Simulation summary

RhRuAl2 in P4/mmm
functional: LAK
remark: doubtful: it includes the strain energy of another functional's geometry
E_f: -1.0 eV per atom

CeAuSn in P6_3mc, +1% uniaxial strain along [0001]
functional: RPBE
computed band gap: 0.0 eV

rosiaite-type nickel(II) antimonate
functional: r²SCAN+rVV10
volume: 11 A^3/atom

Cd5HgS6 in Cm
functional: PBE
volume: 26 A^3/atom

Sn2GeSiO8 in Pm
functional: PBEsol
E_f: -1.9 eV per atom

SrCa2MgGe2 in Pmn21, on the lattice of SrCa2MgPb2
functional: PBE
mean nearest-neighbour (NN) spacing: 3.011 angstrom
first-shell ⟨d⟩ at the Ge site: 3.315 angstrom

hexagonal diamond elemental silicon in P6_3/mmc, +2.4% uniaxial strain along [0001], other dimensions held
functional: PBEsol
reciprocal of the direction-averaged inverse hole effective mass: 0.258 mₑ
energy difference ΔE with respect to the unstrained lattice: 7.313 meV/atom
uniaxial stress σ (positive in tension): 4.800 GPa
experiment: unstrained Si (Fd-3m): hole mass = 0.537 m_e

FeMnNi in I4mm
functional: PET-OMat-S (machine-learned potential)
remark: not the ground state
second-order elastic constant C44: 100.3 GPa
Poisson's ratio (Voigt–Reuss–Hill average): 0.228
aggregate compressional wave velocity VP: 4.784 km s⁻¹
polycrystalline shear wave velocity: 2.838 km s⁻¹
θD from elastic constants: 416.8 K

Pb2ZrSnO6 in P4/mmm
functional: PBE
crystal density: 8.323 g/cm3
mean nearest-neighbour (NN) spacing: 2.237 angstrom
a-axis lattice constant: 4.172 angstrom
c lattice constant: 8.257 angstrom
average distance from the Pb site to its 12 nearest neighbors: 2.940 angstrom

Mo2CB in R-3m
functional: LDA
volume: 10 A^3/atom

CuIn in P3m1
functional: PET-MAD-S 1.6 (machine-learned potential)
remark: doubtful: it relaxed to a cell whose proportions differ from the given one's by over 8%
volume: 18 A^3/atom

BaCaTi2O6 in Imm2
functional: MACE-MPA-0+D3(BJ) (machine-learned potential)
volume: 12 A^3/atom

Al2AsSb in R3m
functional: PBEsol
reciprocal of the direction-averaged inverse hole effective mass: 0.191 mₑ

monostrontium ruthenate in I4/mcm, +2% uniaxial strain along [110]
functional: PBE
volume: 13 A^3/atom
experiment: unstrained SrRuO3 (Pnma): volume = 12.08 Å³/atom (diffraction)

YSc6InN8 in C2/m, at 6 GPa
functional: PBEsol
computed band gap: 0.3 eV

ZrCoAs in F-43m
functional: GW (G0W0 from PBE)
computed band gap: 1.5 eV

MgZn3O4 in I-42m, -3% biaxial strain in the (100) plane
functional: PET-OMat-S+D3(BJ) (machine-learned potential)
energy difference ΔE with respect to the unstrained lattice: 7.440 meV/atom
mean in-plane normal stress in the tension-positive convention: -3.452 GPa

Cu2NF in P-4m2, -2.4% biaxial strain in the (001) plane, other dimensions held
functional: PBEsol+D3
electronic density of states near the Fermi level (within about 0.2 eV): 0.319 states/eV per atom
average band velocity magnitude at EF: 3.556 10⁵ m/s

YNi4Al8 in I4/mmm
functional: PET-OMat-S (machine-learned potential)
E_f: -0.6 eV per atom

SnSi3O8 in P2/m, +3.6% shear strain between [010] and [100]
functional: CHGNet 0.3.0 (machine-learned potential)
energy difference ΔE with respect to the unstrained lattice: 4.883 meV/atom
tangential stress: 4.830 GPa

Sb4SeTe5 in C2/m, -1.5% uniaxial strain along [100], other dimensions held
functional: PW91
energy difference ΔE with respect to the unstrained lattice: 0.646 meV/atom
uniaxial stress σ (positive in tension): -0.509 GPa

In2PAs in I-42d, +0.5% uniaxial strain along [001]
functional: r²SCAN+D4
energy difference ΔE with respect to the unstrained lattice: 0.117 meV/atom
uniaxial stress σ (positive in tension): 0.280 GPa

Ge5S4Se6 in P-3m1, +1.2% biaxial strain in the (0001) plane
functional: rev-vdW-DF2
electronic density of states near the Fermi level (within about 0.4 eV): 0.263 states/eV per atom
energy difference ΔE with respect to the unstrained lattice: 2.670 meV/atom
mean in-plane normal stress in the tension-positive convention: 1.677 GPa

Hg2SSe in R-3m
functional: r²SCAN
electronic density of states near the Fermi level (within about 0.2 eV): 0.450 states/eV per atom
average band velocity magnitude at EF: 4.874 10⁵ m/s

YSc2InN4 in P4mm, -0.75% biaxial strain in the (001) plane
functional: PET-MAD-S 1.6 (machine-learned potential)
volume: 12 A^3/atom

Au2In6Sn in P-3m1, P3m1 order with 17% unlike pairs
functional: r²SCAN
volume: 26 A^3/atom

InGa2PBi2 in I-4m2, -1% uniaxial strain along [100]
functional: PBEsol
volume: 29 A^3/atom

Hg2ZnSe3 in I-4m2
functional: PBEsol
frequency of the lowest Γ-point optical mode (negative values denote imaginary frequencies): 19.93 1/cm

wurtzite GaP in P63mc, +2.4% uniaxial strain along [11-20]
functional: PBEsol
remark: doubtful
mean electronic dielectric constant ε∞: 10.50
isotropically averaged refractive index n(λ → ∞): 3.241
experiment: unstrained GaP (F-43m): refractive index = 3.45 (300 K); unstrained GaP (cubic, F-43m): electronic permittivity = 9.1

lithium metagallate in Cmmm
functional: PBE
frequency of the lowest Γ-point optical mode (negative values denote imaginary frequencies): 71.27 1/cm

LiNbO3 in C2/m, -2.25% biaxial strain in the (010) plane
functional: CHGNet 0.3.0+D3(BJ) (machine-learned potential)
volume: 11 A^3/atom
experiment: unstrained LiNbO3 (R3c): volume = 10.55 Å³/atom (diffraction)

cubic RbPbI3 in Pm-3m
functional: PET-OMAD-S (machine-learned potential)
bulk elastic modulus: 17 GPa